Calculated properties

- Cs2 I2 K1 Na1 O1 [Immm], biaxial ε$_∥$ = +1.2%, (001) plane: B3LYP+SOC computed smallest direct gap 3.088 eV
- Li1 Mg2 N1 Te1 [P4/mmm]: optB88-vdW ΔH$_f$ -1.00 eV atom⁻¹
- ZrSn3S6Se2 [R-3m], on the lattice of TiSn3S6Se2: LC-ωPBE+SOC computed E$_{gap}$ 5.61 eV
- Au4 Cd1 Sc1 [F-43m]: MACE-MPA-0 (machine-learned potential) bulk modulus B$_0$ 100 GPa
- strontium metavanadate (SrV$_2$O$_6$) [C2/m]: PBEsol theoretical density 3.236 g/cc, mean nearest-neighbour (NN) spacing 1.793 Å, a 11.12 Å, unit cell dimension b 3.682 Å, c-axis lattice parameter 7.296 Å, lattice angle β of the conventional cell 101.1 °
- Ag1 Pd1 Sn4 [P4/mmm]: mBEEF density of electronic states g(E) within roughly 0.2 eV on either side of the Fermi level 0.370 states/eV per atom
- H6 Lu1 Os1 [R-3m]: PBEsol lowest ω$_{opt}$(Γ) (< 0 if imaginary) -593.0 cm^-1
- Cl2 Hg1 O2 Sr2 [C2/m], biaxial ε$_∥$ = +1%, (001) plane: PBEsol strain energy 0.353 meV per atom, ⟨σ$_∥$⟩ (tension positive) 0.252 GPa
- Hf1 Li1 Ti1 [P4/nmm]: MS-PBEl atomic volume 19.7 Å³/atom
- ScInZr2B4 [Cmmm]: HSE06 density of electronic states g(E) within roughly 0.2 eV on either side of the Fermi level 0.479 states/eV per atom
- Al3 Ga2 In2 N7 [R3m]: PET-OMat-S (machine-learned potential) elastic stiffness constant C$_{44}$ 77.47 GPa, ν$_H$ 0.257, hardness (Vickers, empirical estimate) 13.73 GPa, polycrystalline longitudinal sound velocity 7.299 km/s, polycrystalline transverse sound velocity 4.172 km/s, Debye temperature from elastic constants 595.5 K
- N3 Sn2 Y1 [P-3m1]: PBEsol computed E$_{gap}$ 0.00 eV
- Ga2 In2 S1 Te3 [P3m1], biaxial ε$_∥$ = -1.5%, (0001) plane: rVV10 (remark: without LO-TO splitting) top zone-centre optical mode 269 cm^-1
- Hg2Zn4TeSSe4 [C2], +3.6% shear strain between [100] and [010]: Stillinger-Weber (force field) (remark: without LO-TO splitting) top zone-centre optical mode 410 cm^-1
- Ba2Zn4Al2SiGe [Amm2], -0.75% uniaxial strain along [001]: LDA atomic volume 20.2 Å³/atom
- potassium tantalum oxide (KTaO$_3$) [Pm-3m], biaxial ε$_∥$ = +1.5%, (110) plane: PBEsol atomic volume 13.0 Å³/atom; vs expt.: unstrained KTaO3 (Pm-3m): volume = 12.69 Å³/atom (298 K, diffraction)
- Sn1 Ta5 [Cmmm]: HISS density of electronic states g(E) within roughly 0.2 eV on either side of the Fermi level 0.382 states/eV per atom
- Mg1 S1 Se1 Te1 Zn2 [C2]: r2SCAN (remark: without LO-TO splitting) top zone-centre optical mode 335 cm^-1
- TiW5 [P-3m1]: r2SCAN atomic volume 15.8 Å³/atom
- Ge1 S6 Ti1 Zr1 [P3m1]: r2SCAN+D3(BJ) ΔH$_f$ -1.25 eV atom⁻¹
- HfNbAg [P4/nmm]: PBEsol lowest ω$_{opt}$(Γ) (< 0 if imaginary) 68.14 cm^-1
- Al2 B1 In1 Sb4 [I-4]: PET-OMat-S (machine-learned potential) bulk modulus B$_0$ 54 GPa
- Br4 Ga1 I2 Mg1 Tl1 [C2], at the lattice parameters of TlMgInI$_2$Br$_4$: DD-r2SCANH computed smallest direct gap 3.809 eV
- Cd1 O6 Pt1 Sn2 [Cmmm], pressure: 1.5 GPa: OFR2 density of electronic states g(E) within roughly 0.2 eV on either side of the Fermi level 0.072 states/eV per atom
- Cs2PbSe2O8 [R-3m]: mBJ computed E$_{gap}$ 5.38 eV
- Ba4SeS2Te [Pmmm], +0.5% uniaxial strain along [001]: r2SCAN a 4.686 Å, unit cell dimension b 6.672 Å, c-axis lattice parameter 9.466 Å, theoretical density 4.601 g/cc, mean nearest-neighbour (NN) spacing 3.290 Å, shortest S–X distance (X in the first shell) 3.302 Å
- Ca1 In1 La2 S1 [P4/mmm]: r2SCAN+D3(BJ)-ATM atomic volume 32.0 Å³/atom
- Mo1 Nb1 Si6 Ta1 [P2]: r2SCAN+SOC ΔH$_f$ -0.46 eV atom⁻¹
- beryllium selenide (BeSe) [P4$_2$/mnm]: PBEsol atomic volume 17.8 Å³/atom
- Y2LuF3Br6 [C2/m]: r2SCAN+rVV10 electron effective mass 0.71 m₀
- Ag1 Cl4 In1 [I-4], pressure: 3 GPa: HSE06 computed E$_{gap}$ 3.84 eV
- YPdZn [Cmcm]: PBEsol bulk modulus B$_0$ 102 GPa